Computed values

Compound  Space group  Case  observed  Theory  Remark  Result
tetragonal ordered In₀.₇₅Al₀.₂₅P  P4̄2m, No. 111  phosphorus-site selenium (Se(P)), 25% Se doping, -2.4% biaxial strain in the (001) plane  -  PBEsol  -  a-axis lattice constant 5.657 Å; lattice constant c 6.142 Å; average nearest-neighbor distance at the 4-coordinate dopant site 2.654 Å; per-atom volume change ΔV/V_0 4.026 %
AlAs  -  (110) film, about 10 Å thick, with P for the outermost As  -  PBE  -  calculated band gap 0.83 eV
monoclinic vanadium tungsten germanide (VW₂Ge₆)  C2/m, No. 12  -  -  PBE  -  average volume per atom 15.3 Å³ per atom
cubic gallium tantalum selenide (GaTa₄Se₈)  F4̄3m, No. 216  neutral tantalum self-interstitial (Taᵢ), simulation box of 26 atoms  -  PBE  -  density of states within about 0.4 eV of the Fermi energy 0.369 states/eV per atom
trigonal vanadium selenide (VSe₂)  P3̄m1, No. 164  atomically thin sheet, 2-layer stack  -  PBE  -  calculated band gap 0.00 eV
Al4PAs3  Amm2  -  -  PW91  -  directionally averaged hole effective mass (harmonic mean) 0.253 m0
monoclinic ordered Ge₁.₅Si₁.₅N₄  C2, No. 5  neutral nitrogen monovacancy (V(N)) (site 3 of 4), simulation box of 28 atoms  -  HSE06@PBE  -  calculated largest eigenvalue gap in the neighborhood of the Fermi level 1.665 eV; calculated energy separation between the highest filled and lowest empty states 0.997 eV; total spin magnetic moment of the cell 1 μ_B; max. atomic spin moment m_s 0.195 μ_B
willemite-II Si₃N₄  -  nitrogen-site oxygen (O(N)), sublattice concentration 1/16  -  mBJ  doubtful  total spin magnetic moment of the cell 0.250 μ_B; max. atomic spin moment m_s 0.017 μ_B
monoclinic SnGeS₂Se₂  C2/m, No. 12  atomically thin sheet, 1 ML  -  LDA  -  cleavage energy E_cl 0.20 J m-2
tetragonal samarium manganese silicide (SmMn₂Si₂)  I4/mmm, No. 139  manganese-site molybdenum (Mo(Mn)), -3% biaxial strain in the (001) plane (indexed on the ordered cell), 10% Mo doping  -  PBEsol  -  a-axis lattice constant 3.762 Å; lattice constant c 10.81 Å; average nearest-neighbor distance at the 4-coordinate dopant site 2.464 Å; per-atom volume change ΔV/V_0 1.123 %
tetragonal NaNbO₃  P4/mbm, No. 127  -  NaNbO3 (orthorhombic, Pbcm): formation enthalpy = -1287 kJ/mol (298 K)  PBEsol  -  ΔH_f -2.57 eV/atom
zinc-blende GaP  -  (110) surface plane, film thickness 15.6 Å  ionisation energy = 5.95 eV ((110) face)  PBEsol+SOC  -  E_vac − E_VBM 5.33 eV